GGA-PBEsol predicts that AgAuAl₂O₄ (silver gold aluminum oxide) in P6̄m2, No. 187 (+1% uniaxial strain along [0001]) (remark: without LO-TO splitting) has a highest phonon wavenumber at q = 0 (without LO–TO splitting) of 769 cm-1.
GGA-PBEsol gives the Rh-Ni compound Rh₂Ni₃ in Immm, No. 71 a bulk modulus K of 220 GPa.
GGA-PBEsol predicts that ordered Mg₀.₄Hg₀.₂Zn₀.₄S in R3m, No. 160 has an elastic stiffness c13 of 44.44 GPa, an elastic stiffness c33 of 116.2 GPa, an elastic stiffness c44 of 17.24 GPa, a polycrystalline Poisson's ratio ν (Hill average) of 0.351, a polycrystalline longitudinal elastic wave velocity vl of 4.745 km s⁻¹ and a transverse sound velocity vt of the polycrystalline aggregate of 2.272 km s⁻¹.
DFT-LDA gives AlBNP in Pmc2₁, No. 26 a calculated VBM–CBM gap of 0.82 eV.
mBEEF predicts that MnP-type PtGe in Pnma has a cell volume per atom of 15.8 Å^3/atom. When PtGe (Pnma) is measured, the volume is 16.14 Å³/atom (diffraction).
r²SCAN-L predicts that ReAlPb in P4/nmm has a cell volume per atom of 19.6 Å^3/atom.
GGA-PBEsol predicts that Ta2CB in P-3m1 has a N(E) within ~0.2 eV of EF of 0.525 states/eV per atom, an isotropic shear modulus μ (Hill approximation) of 126.6 GPa, a modulus of elasticity (Hill average) of 328.6 GPa, an elastic stiffness c11 of 412.9 GPa, an elastic stiffness c12 of 171.7 GPa and an elastic stiffness c13 of 181.8 GPa.
EAM (force field) gives MoSi2-type PdTi₂ in I4/mmm, No. 139 a lowest optical-branch frequency at the BZ center (negative for an imaginary mode) of 184.4 cm-1.
GGA-PBEsol gives ordered Hg₀.₅Zn₀.₅S in Cm, No. 8 a hole effective mass (harmonic mean over directions) of 0.179 m_0, an isotropic shear modulus μ (Hill approximation) of 23.62 GPa, a modulus of elasticity (Hill average) of 63.56 GPa, a polycrystalline Poisson's ratio ν (Hill average) of 0.346 and a polycrystalline longitudinal elastic wave velocity vl of 4.010 km s⁻¹.
r²SCAN predicts that O₄SiTi in P6₃mc, No. 186 has a formation energy from the elements of -3.09 eV atom⁻¹.
GGA-PBEsol gives NaMgBi in R-3m a bulk modulus K of 27 GPa.
HSE gives LiAuF4 in I4/mcm a ρ of 6.086 g cm⁻³, a mean nearest-neighbor separation of 1.996 angstrom, a lattice parameter a of 5.476 angstrom, a unit-cell edge length c of 10.19 angstrom and an avg. NN distance at the Li site (8 neighbors) of 2.340 angstrom.
GGA-PBEsol predicts that the Y-Ru-Ni compound Y₂RuNi₃ in R3̄m, No. 166 has a bulk modulus K of 146 GPa.
PET-OMAD-S (machine-learned potential) gives Al₂BGa₂Sb₅ in R3m, No. 160 an isotropic shear modulus μ (Hill approximation) of 29.19 GPa, a modulus of elasticity (Hill average) of 74.39 GPa, an elastic stiffness c11 of 94.85 GPa, an elastic stiffness c12 of 33.21 GPa, an elastic stiffness c13 of 31.51 GPa and an elastic stiffness c33 of 113.2 GPa.
r²SCAN gives HfPtSi in Imm2 a ρ of 13.51 g cm⁻³, a mean nearest-neighbor separation of 2.552 angstrom, a lattice parameter a of 4.069 angstrom, a cell length b of 6.727 angstrom, a unit-cell edge length c of 7.213 angstrom and a shortest interatomic distance involving Pt of 2.392 angstrom.
GGA-PBEsol predicts that InGa₃Al₂P₆ (indium gallium aluminum phosphide) in P3m1, No. 156 has a calculated VBM–CBM gap of 0.99 eV.
GGA-PBEsol gives the Nb-Mo-Ru compound Nb₃MoRu₂ in P4/mmm, No. 123 a lowest optical-branch frequency at the BZ center (negative for an imaginary mode) of 89.51 cm-1, a phonon resistivity ρph perpendicular to c at T = 300 K of 81.36 micro-ohm cm, a phonon-limited electrical resistivity ρc at 300 K of 102.9 micro-ohm cm, a dimensionless electron–phonon coupling λel-ph of 1.470 and an electron mean free path λ (300 K) of 2.697 nm.
PET-MAD-S 1.6 (machine-learned potential) gives FrLuSe₂ (francium lutetium selenide) in R3̄m, No. 166 a cell volume per atom of 32.6 Å^3/atom.
r²SCAN predicts that CHfSiSn in R3m, No. 160 (on the lattice of GeSiCSn) has a lowest optical-branch frequency at the BZ center (negative for an imaginary mode) of -170.8 cm-1.
r²SCAN predicts that Al₄AsNP₂ in Pm, No. 6 has a lattice parameter a of 6.043 angstrom, a cell length b of 3.691 angstrom, a unit-cell edge length c of 6.455 angstrom, a ρ of 2.986 g cm⁻³, a mean nearest-neighbor separation of 2.154 angstrom and a ∠(a, c) of the conventional cell of 90.34 °.
mBEEF predicts that Ru3Pt2Ni in P4/mmm (+1.5% biaxial strain in the (100) plane) has a N(E) within ~0.2 eV of EF of 1.142 states/eV per atom, a strain-induced change in total energy of 9.584 meV/atom and an avg. in-plane stress (+ = tension) of 7.471 GPa.
HSE gives the Ta-Pt compound Ta₄Pt in Fmmm, No. 69 a lowest optical-branch frequency at the BZ center (negative for an imaginary mode) of 35.61 cm-1.
GGA-PBEsol predicts that ordered Ba₀.₅Sr₀.₅HfO₃ in R3, No. 146 (at 5 GPa) has a lowest optical-branch frequency at the BZ center (negative for an imaginary mode) of 112.3 cm-1, a mean high-frequency relative permittivity of 4.120, a static refractive index n(0) averaged over directions of 2.030 and a birefringence (ne − no) of -0.083.
r²SCAN predicts that the Ca-Cu-In compound CaCu₄In in F4̄3m, No. 216 (+1.5% uniaxial strain along [001]) has a cell volume per atom of 15.5 Å^3/atom.